When bulk CuGaSe2 (chalcopyrite, I-42d) is measured, the band gap is 1.68 eV (300 K). DFT (PBE) gives a (1 1 0)-oriented chalcopyrite CuGaSe$_{2}$ surface (7.9 Å thick film) a calculated band gap of 1.17 eV.
DFT (PBEsol) predicts that a sheet of SnGeSb4Se8 has a calculated band gap of 0.00 eV.
DFT (LDA) gives a (1 1 0)-oriented LiPd$_{2}$Cu surface (Fm-3m, cubic) (10.6 Å thick film) a calculated band gap of 0.00 eV.
DFT (LDA) predicts that BaCaZnN$_{2}$ (Cmcm, orthorhombic) has a calculated band gap of 0.67 eV.
r2SCAN+rVV10 predicts that a two-dimensional crystal of HfPt$_{2}$S$_{6}$ (C2/m, monoclinic) (layer count 2) has a calculated band gap of 1.16 eV.
HSE06@PBE gives a (1 1 0)-oriented ordered Ge$_{0.5}$Si$_{0.5}$O$_{2}$ surface (C222$_{1}$, orthorhombic) (10.1 Å thick film) a calculated band gap of 5.67 eV.
hybrid DFT (HSE06) predicts that the (010) surface of CoAuC2Se2 (Pc) (5.6 Å film) has a calculated band gap of 0.95 eV.
DFT (LDA) gives the (11-20) surface of Ge3SSeTe (P3m1) (7.9-Å-thick slab) a calculated band gap of 0.67 eV.
HSE06+D3(BJ) predicts that Cd4ZnS3Se2 (Imm2) has a calculated band gap of 1.82 eV.
DFT (LDA) gives ordered In$_{0.5}$Al$_{1.5}$O$_{3}$ (R3, rhombohedral) a calculated band gap of 3.58 eV.
PBE+D3(BJ) gives Ga$_{12}$Te$_{9}$Se$_{2}$S (P31m, trigonal) a calculated band gap of 0.36 eV.
hybrid DFT (HSE06) gives a sheet of MoSeS a calculated band gap of 2.31 eV.
DFT (PBE) gives LuCuAuIn (F-43m) a calculated band gap of 0.00 eV.
r2SCAN+rVV10 gives BiSbTe$_{3}$ (R3m, rhombohedral) a calculated band gap of 0.23 eV.
As measured, Ba2YNbO6 (Fm-3m) has a band gap of 3.8 eV (powder, diffuse reflectance). HSE06@PBE gives cubic double perovskite Ba$_{2}$YNbO$_{6}$ a calculated band gap of 4.88 eV.
DFT (PBEsol) predicts that a (1 0 1)-oriented Ba$_{2}$Mg surface (I4/mcm, tetragonal) (8.4 Å thick film) has a calculated band gap of 0.00 eV.
PBE0@PBE predicts that Al5BN6 (P-62m) has a calculated band gap of 4.00 eV.
Experiment gives Ga0.6Al0.4As (alloy, F-43m) a band gap of 1.92 eV (film, 296 K, band-edge photoluminescence peak energy, composition by AES). PBE0@PBE gives a (1 0 0)-oriented ordered Ga$_{0.6}$Al$_{0.4}$As surface (Imm2, orthorhombic) (8.1 Å thick film) a calculated band gap of 2.41 eV.
Experiment gives bulk NaNO2 (Imm2) an optical gap of 3.22 eV (77 K, optical absorption onset). DFT (PBE) gives a (1 1 0)-oriented ferroelectric NaNO$_{2}$ surface (12.1 Å thick film) a calculated band gap of 2.39 eV.
PBE+D3(BJ) gives a sheet of TiBr3 (R-3) (1 layer) a calculated band gap of 0.00 eV.
When bulk Ag2O (Pn-3m) is measured, the band gap is 1.2 eV (300 K). hybrid DFT (HSE06) predicts that a (1 1 1)-oriented cubic Ag$_{2}$O surface (Pn-3m, cubic) (5.4 Å thick film) has a calculated band gap of 1.66 eV.
DFT (r2SCAN) gives a (10-10) slab of sederholmite (NiSe) (15.8 Å thick film) a calculated band gap of 0.00 eV.
AM05 predicts that ScAlO$_{3}$ (R3c, rhombohedral) has a calculated band gap of 4.67 eV.
PBE+D3 predicts that a (1 0 0)-oriented KAgSb$_{2}$S$_{4}$ surface (C2, monoclinic) (10.2 Å thick film) has a calculated band gap of 1.42 eV.
DFT (LDA) predicts that ScGaAl$_{2}$O$_{6}$ (R3, rhombohedral) has a calculated band gap of 4.71 eV.
hybrid DFT (HSE06) predicts that a (11-20)-oriented delafossite LaCuO$_{2}$ surface (7.7 Å thick film) has a calculated band gap of 3.44 eV.
HSEsol gives a (0 0 1)-oriented SnGe$_{5}$ surface (C2/m, monoclinic) (10.7 Å film with H-terminated surfaces) a calculated band gap of 1.08 eV.
DFT (r2SCAN) gives ordered Sc$_{0.6}$Al$_{0.4}$N (I4/mmm, tetragonal) a calculated band gap of 0.70 eV.
As measured, GeO2 (rutile, P42/mnm) has a band gap of 4.68 eV. HSE06@PBE predicts that beta-quartz GeO$_{2}$ has a calculated band gap of 5.13 eV.
DFT (r2SCAN) gives Cs$_{6}$OBr$_{4}$ (R-3c, rhombohedral) a calculated band gap of 2.34 eV.
In the lab, bulk BaF2 (Fm-3m) shows a band gap of 10.5 eV. HSE03 predicts that a (0 0 1)-oriented cotunnite-type BaF$_{2}$ surface (4.0 Å thick film) has a calculated band gap of 7.79 eV.
hybrid DFT (HSE06) predicts that a two-dimensional crystal of Ge$_{4}$H (Br-terminated in place of the outermost H) has a calculated band gap of 0.68 eV.